* Ag₅FBr₄ [I4/mmm], external pressure of 6 GPa: PBEsol length of lattice vector a 8.801 Å, unit-cell edge length c 5.311 Å, mass per unit volume 7.087 g/cc, ⟨dNN⟩ 2.466 Å, distance from bromine to the closest atom in its first coordination shell 2.610 Å, d_max from Br to its first coordination shell 2.743 Å
* ordered Ta₀.₅Nb₁.₅AsBi [Cm], -4.5% biaxial strain parallel to (010): PBEsol length of lattice vector a 11.84 Å, unit-cell edge length b 3.768 Å, unit-cell edge length c 7.037 Å, mass per unit volume 11.32 g/cc, ⟨dNN⟩ 2.630 Å, distance from tantalum to the closest atom in its first coordination shell 2.533 Å
* AuIn [P4/mmm], ε_[001] = +2%, uniaxial: PBE length of lattice vector a 3.760 Å, unit-cell edge length c 3.039 Å, mass per unit volume 12.05 g/cc, ⟨dNN⟩ 3.039 Å, distance from indium to the closest atom in its first coordination shell 3.039 Å, d_max from In to its first coordination shell 3.062 Å
* TaSe₂ [P6₃/mmc], external pressure of 2 GPa: PBE+D3(BJ) length of lattice vector a 3.400 Å, unit-cell edge length c 12.39 Å, mass per unit volume 9.077 g/cc, ⟨dNN⟩ 2.586 Å, distance from tantalum to the closest atom in its first coordination shell 2.586 Å, d_max from Ta to its first coordination shell 2.586 Å; vs expt.: TaSe2 (2H, P63/mmc) at ambient pressure: a = 3.43, c = 12.71 Å, density = 8.669 g/cm³
* W₂HfMoS₄Se₄, freestanding sheet: PBE length of lattice vector a 3.329 Å, unit-cell edge length b 11.61 Å, ⟨dNN⟩ 2.479 Å, thickness excluding van der Waals radii 3.444 Å
* RuCoNiSi₆ [P3m1], +1% biaxial strain parallel to (0001): PBEsol length of lattice vector a 3.842 Å, unit-cell edge length c 9.518 Å, mass per unit volume 5.285 g/cc, ⟨dNN⟩ 2.320 Å, distance from silicon to the closest atom in its first coordination shell 2.257 Å, d_max from Si to its first coordination shell 2.919 Å
* Pb₃SiS₈ [R-3m], +0.8% biaxial strain parallel to (0001): LDA length of lattice vector a 7.652 Å, unit-cell edge length c 16.68 Å, mass per unit volume 5.337 g/cc, ⟨dNN⟩ 2.457 Å, distance from lead to the closest atom in its first coordination shell 2.672 Å, d_max from Pb to its first coordination shell 2.679 Å
* In4AlGaSe3S3 [Cm], -2% biaxial strain in the (001) plane: PBE+D3(BJ) length of lattice vector a 11.06 Å, unit-cell edge length b 3.824 Å, unit-cell edge length c 14.39 Å, mass per unit volume 5.184 g/cc, ⟨dNN⟩ 2.528 Å, distance from selenium to the closest atom in its first coordination shell 2.636 Å
* ordered MoSe₀.₂₅Te₁.₇₅ [P3m1]: rev-vdW-DF2 length of lattice vector a 3.505 Å, unit-cell edge length c 27.86 Å, mass per unit volume 7.597 g/cc, ⟨dNN⟩ 2.702 Å
* TaWN2 [Pmm2], -1.5% biaxial strain in the (100) plane: PBE length of lattice vector a 2.912 Å, unit-cell edge length b 2.869 Å, unit-cell edge length c 4.967 Å, mass per unit volume 15.72 g/cc, ⟨dNN⟩ 2.202 Å, distance from tungsten to the closest atom in its first coordination shell 2.197 Å
* Au2O3 [Fdd2]: PBEsol length of lattice vector a 10.47 Å, unit-cell edge length b 12.82 Å, unit-cell edge length c 3.909 Å, mass per unit volume 11.19 g/cc, ⟨dNN⟩ 1.979 Å; vs expt.: a = 10.52, b = 12.827, c = 3.838 Å (diffraction, on the paper's own axes), density = 11.33 g/cm³
* ordered In₀.₅GaAl₀.₅O₃ [Cm], -0.8% biaxial strain parallel to (001): PBE length of lattice vector a 12.42 Å, unit-cell edge length b 3.105 Å, unit-cell edge length c 6.111 Å, mass per unit volume 5.473 g/cc, ⟨dNN⟩ 1.895 Å, distance from aluminum to the closest atom in its first coordination shell 1.831 Å
* TiSn2S5Se [P3m1], +2.25% uniaxial strain along [0001]: PBE+D3(BJ) length of lattice vector a 3.592 Å, unit-cell edge length c 17.67 Å, mass per unit volume 4.412 g/cc, ⟨dNN⟩ 2.538 Å, distance from titanium to the closest atom in its first coordination shell 2.436 Å, d_max from Ti to its first coordination shell 2.599 Å
* In₂GaTe₂Se [Immm], external pressure of 3 GPa: r²SCAN length of lattice vector a 4.141 Å, unit-cell edge length b 5.984 Å, unit-cell edge length c 12.45 Å, mass per unit volume 6.823 g/cc, ⟨dNN⟩ 2.875 Å, distance from selenium to the closest atom in its first coordination shell 2.853 Å
* wurtzite CdS [P6₃mc], external pressure of 3 GPa: PBE length of lattice vector a 4.127 Å, unit-cell edge length c 6.719 Å, mass per unit volume 4.842 g/cc, ⟨dNN⟩ 2.523 Å, distance from cadmium to the closest atom in its first coordination shell 2.523 Å, d_max from Cd to its first coordination shell 2.529 Å; vs expt.: CdS (greenockite, hexagonal, P63mc) at ambient pressure: density = 4.82 g/cm³; CdS (wurtzite, P63mc) at ambient pressure: a = 4.16, c = 6.76 Å (300 K)
* CoZnTe₂ [P3m1]: PBE length of lattice vector a 4.221 Å, unit-cell edge length c 7.008 Å, mass per unit volume 5.828 g/cc, ⟨dNN⟩ 2.575 Å, distance from zinc to the closest atom in its first coordination shell 2.641 Å, d_max from Zn to its first coordination shell 2.677 Å
* ScNbSi₂ [Pmc2₁], -0.5% biaxial strain parallel to (001): PBE length of lattice vector a 3.711 Å, unit-cell edge length b 5.157 Å, unit-cell edge length c 6.815 Å, mass per unit volume 4.940 g/cc, ⟨dNN⟩ 2.539 Å, distance from silicon to the closest atom in its first coordination shell 2.419 Å
* InCu₇O₄ [C2/m], +1.5% biaxial strain parallel to (001): PBEsol length of lattice vector a 6.377 Å, unit-cell edge length b 6.000 Å, unit-cell edge length c 8.899 Å, mass per unit volume 6.190 g/cc, ⟨dNN⟩ 1.878 Å, distance from copper to the closest atom in its first coordination shell 1.814 Å
* Cd2Zn2S3Te [P3m1]: PBE length of lattice vector a 4.118 Å, unit-cell edge length c 13.76 Å, mass per unit volume 4.761 g/cc, ⟨dNN⟩ 2.467 Å
* ordered InGa₀.₅Al₀.₅Se₃ [P-6m2]: PBEsol length of lattice vector a 4.171 Å, unit-cell edge length c 16.12 Å, mass per unit volume 5.470 g/cc, ⟨dNN⟩ 2.565 Å, distance from indium to the closest atom in its first coordination shell 2.791 Å, d_max from In to its first coordination shell 2.801 Å
* Ba2InNbO6 [P4/mmm], at 12 GPa: PBE length of lattice vector a 4.076 Å, unit-cell edge length c 8.249 Å, mass per unit volume 7.006 g/cc, ⟨dNN⟩ 2.154 Å, distance from indium to the closest atom in its first coordination shell 2.038 Å, d_max from In to its first coordination shell 2.213 Å
* 1T-HfS2 [P-3m1], +1.6% biaxial strain in the (0001) plane: PBE+D3(BJ) length of lattice vector a 3.656 Å, unit-cell edge length c 5.719 Å, mass per unit volume 6.086 g/cc, ⟨dNN⟩ 2.548 Å, distance from hafnium to the closest atom in its first coordination shell 2.548 Å, d_max from Hf to its first coordination shell 2.548 Å; vs expt.: unstrained HfS2 (P-3m1): density = 6.18 g/cm³ (pycnometry); unstrained HfS2 (hexagonal, P-3m1): a = 3.63, c = 5.86 Å
* Ga₆AlAs₇ [R3m], ε_[1-100] = +1.5%, uniaxial: PBEsol length of lattice vector a 4.047 Å, unit-cell edge length c 68.46 Å, mass per unit volume 5.022 g/cc, ⟨dNN⟩ 2.454 Å, distance from aluminum to the closest atom in its first coordination shell 2.458 Å, d_max from Al to its first coordination shell 2.467 Å
* Ni₃AgCu₂Sn₂ [Cmmm], +0.8% biaxial strain parallel to (100): PBE length of lattice vector a 7.861 Å, unit-cell edge length b 14.79 Å, unit-cell edge length c 4.008 Å, mass per unit volume 9.243 g/cc, ⟨dNN⟩ 2.636 Å, distance from tin to the closest atom in its first coordination shell 2.595 Å